HSE06 predicts that CoCuSn2 in No. 119 (remark: doubtful: the run may have ended in a false, metastable or unconverged electronic or spin state) has a net moment of 0.48 μB per atom. PBEsol predicts that LiNi9Pd2 in No. 164 (on the lattice of LiPd2Cu9) has a net moment of 0.50 μB per atom. r²SCAN gives Fe5Pt in No. 65 a net moment of 2.45 μB per atom. r²SCAN gives CoFe2Ni3 in No. 10 (on the lattice of Fe2CoPt3) a net moment of 1.76 μB per atom. LDA gives Co2Si in Fm-3m (+1% biaxial strain in the (001) plane) (remark: doubtful) a net moment of 0.13 μB per atom. In the lab, unstrained NiTiO3 (R-3) shows a saturation moment per atom of 0.446 μB (in a saturating field, 1.5 K, pulsed-field magnetisation). rVV10+U+SOC predicts that ilmenite NiTiO3 in R-3 (-0.5% uniaxial strain along [0001]) (remark: not the ground state) has a net moment of 0.40 μB per atom. PBEsol gives Cu5Mn in No. 65 a net moment of 0.64 μB per atom. mTASK gives Fe2As2O7 in C2/m a net moment of 0.73 μB per atom. When BaFeO3 (Pm-3m) is measured, the saturation moment per atom is 0.7 μB (cubic perovskite, powder, in a saturating field, magnetisation). sX-LDA gives cubic BaFeO3 a net moment of 0.80 μB per atom. mBEEF predicts that NbNiCuAl in F-43m (on the lattice of ZrNiCuAl) has a net moment of 0.00 μB per atom. LDA predicts that CoPdAgIn in Pmmm (+4.5% shear strain between [001] and [010]) (remark: doubtful: it relaxed to a cell whose proportions differ from the given one's by over 8%) has a net moment of 0.21 μB per atom. r²SCAN+rVV10 gives LaMnAsO6 in P312 (on the lattice of LaMnSbO6) a net moment of 0.33 μB per atom.